Computed values

[PBEsol] triclinic As2Fe2SeTe [P-1]: reciprocal of the direction-averaged inverse hole effective mass = 1.130 m₀
[WC] tetragonal Ge2NiRuSr [I-4m2], +1.6% equibiaxial strain in (100): computed bandgap energy = 0.00 eV
[r2SCAN] Rb4CdAs2 [R-3m]: Debye temperature from elastic wave velocities = 132.3 K
[HISS] UNi2P2 [I4/mmm]: net spin moment = 0.48 μB per atom
[r2SCAN] monoclinic CoNi2Se4 [C2/m], under biaxial strain of +1% in the (010) plane, other dimensions fixed: average distance from each atom to its closest neighbor = 2.397 Å, shortest bond length from Co to its first coordination sphere = 2.429 Å, maximum first-shell bond length around cobalt = 2.791 Å
[evGW@r²SCAN] monoclinic Mo3O12W [Cm], under biaxial strain of +3% in the (001) plane, other dimensions fixed: computed bandgap energy = 4.30 eV
[HSE06] tetragonal AgF4Y [P4/mmm], fixed AgSbF4 cell: threshold energy for strong absorption (10 per micrometer) = 7.614 eV, spectral reflectance at 589 nm = 4.024 %, real part of the complex refractive index at 589 nm = 1.502, extinction coefficient at 589 nm = 0.000, real part of the complex refractive index at 193 nm = 1.648, extinction coefficient at 193 nm = 0.024
[HISS] orthorhombic AuIn4PdSr2 [Amm2]: computed bandgap energy = 0.00 eV
[MS2] tetragonal Re5V3 [P4/mmm]: electronic density of states near the Fermi level (within about 0.2 eV) = 0.748 states/eV per atom
[r²SCAN0] tetragonal AgGaS2 [P-4m2], fixed AgGaSe2 cell: computed minimum direct band gap = 2.386 eV [measured: unstrained AgGaS2 (chalcopyrite, I-42d): band gap 2.55 eV]
[r2SCAN] rhombohedral Ag3AsS3 [R3c]: E_f = -0.17 eV/atom [measured: formation enthalpy -111.3 kJ/mol (powder, 298 K, high-temperature reaction calorimetry)]
[sX-LDA] tetragonal Fe2MgMnN [P4/mmm], +1% equibiaxial strain in (001): net spin moment = 2.08 μB per atom